At the rVV10 level, C$_{4}$H$_{2}$N$_{2}$O$_{4}$ (P2$_{1}$/c) shows a volume of 9.7 Å³/atom. When C4H2N2O4 (P21/c) is measured, the volume is 10.12 Å³/atom (293 K, diffraction).
According to rev-vdW-DF2, TaPCl (Cm) (biaxially strained by +1% in the (001) plane) has a volume of 19.1 Å³/atom.
According to PBEsol, Zr$_{5}$TaRu$_{8}$Ga$_{2}$ (P2/m) (biaxially strained by +2.4% in the (100) plane) has a volume of 16.3 Å³/atom.
At the MEAM (force field) level, NiTi (P-3) (-2% biaxial strain in the (0001) plane) shows a volume of 13.2 Å³/atom. As measured, unstrained NiTi (P-3) has a volume of 13.66 Å³/atom (diffraction).